Volume: calculated and measured

### Cd(CH4N2S)2(SCN)2·2H2O (P-1)
| source | value | notes |
|---|---|---|
| r2SCAN+rVV10 | 11.61 Å³/atom | calculated |
| experiment | 12.27 Å³/atom | 293 K, diffraction |

### Bi2Te3 (R-3m)
| source | value | notes |
|---|---|---|
| DFT (LDA) | 33.15 Å³/atom | calculated |
| DFT-PBEsol | 32.3 Å³/atom | calculated |
| DFT-r2SCAN | 33.62 Å³/atom | calculated |
| r2SCAN+D3(BJ)-ATM+SOC | 34.97 Å³/atom | calculated |
| rev-vdW-DF2 | 34.74 Å³/atom | calculated |
| experiment | 33.87 Å³/atom | diffraction |

### PNF2 (Cmc21)
| source | value | notes |
|---|---|---|
| optB86b-vdW | 13.77 Å³/atom | calculated |
| r2SCAN+D4 | 13.47 Å³/atom | calculated |
| DFT (LDA) | 12.65 Å³/atom | calculated |
| rev-vdW-DF2 | 14.02 Å³/atom | calculated |
| PBEsol+D3(BJ) | 12.49 Å³/atom | calculated |
| experiment | 14.20 Å³/atom | diffraction |

### GaHCl2 (C2/c)
| source | value | notes |
|---|---|---|
| r2SCAN+rVV10 | 21.74 Å³/atom | calculated |
| r2SCAN+D4 | 22.28 Å³/atom | calculated |
| experiment | 22.85 Å³/atom | 143 K, diffraction |